Task: estimate the r²SCAN result for Ag2CdSiSe3S [P1, No. 1].
Answer: bulk modulus K 41 GPa

Q: What does r2SCAN+U give for Mg2MnTa2O8 [C2/c, No. 15]?
A: The formation enthalpy is -3.0 eV atom⁻¹.

Q: What does r²SCAN give for SrZn2 [P6/mmm, No. 191]?
A: The formation enthalpy is -0.2 eV atom⁻¹.

Task: estimate the r2SCAN+rVV10 result for Ba2P2TeO9 [P-1, No. 2].
Answer: mean atomic volume 15 A^3/atom

Task: estimate the r²SCAN result for Mn2Sn3O8 [C2/m, No. 12] (remark: not an altermagnet).
Answer: maximum spin polarization of the current over all directions 0.00 %, max. AM spin splitting 0.00 eV and mean altermagnetic band splitting 0.000 eV

Task: estimate the r²SCAN result for SrAu3Si [P4/nmm, No. 129].
Answer: mean atomic volume 21 A^3/atom

Task: estimate the DD-r2SCANH with spin-orbit coupling result for MgGeAs2 [I-42d].
Answer: computed energy gap 1.7 eV

Task: estimate the r²SCAN result for the (10-11) Nb4Fe3 surface [P6/mmm, No. 191].
Answer: γ_surf 2.7 J/m^2

Task: estimate the r2SCAN+U result for AgCoF5 [C2/c, No. 15].
Answer: magnetic moment per atom 0.0 Bohr magnetons per atom

Task: estimate the r²SCAN result for rutile WO2.
Answer: theoretical density 10.87 g/cm^3, energy relative to the most stable decomposition products 88 meV/atom and DOS(EF) 0.26 per eV per atom
As measured, WO2 (P21/c) has a density of 11.05 g/cm³.

Task: estimate the r²SCAN result for Mg2TeO5 [Cmcm, No. 63].
Answer: theoretical density 4.37 g/cm^3, energy relative to the most stable decomposition products 44 meV/atom and cohesive energy of the solid 4.57 eV atom⁻¹

Q: What does r2SCAN+U give for NaCaMnO4 [Cmcm, No. 63]?
A: The theoretical density is 3.18 g/cm^3 and the energy relative to the most stable decomposition products is 36 meV/atom.

Q: What does r2SCAN+rVV10 give for orthorhombic TeF6?
A: The magnetic moment per atom is 0.0 Bohr magnetons per atom.

Task: estimate the r²SCAN result for the (30-2) Sc2Ti3Si4 surface [P2_1/c, No. 14].
Answer: work function φ 3.9 eV

Q: What does r²SCAN give for Ti2Pd3 [Cmcm]?
A: The mean atomic volume is 15 A^3/atom.
As measured, it has a volume of 15.33 Å³/atom (diffraction).

Task: estimate the AFQMC on the volume (with the RPA's size correction) result for ZnBe3Se4 [P-43m].
Answer: auxiliary-field QMC bulk modulus B 77.8 GPa, volume from auxiliary-field quantum Monte Carlo 18.39 A^3/atom and ΔV/V (AFQMC − DFT) -0.8 %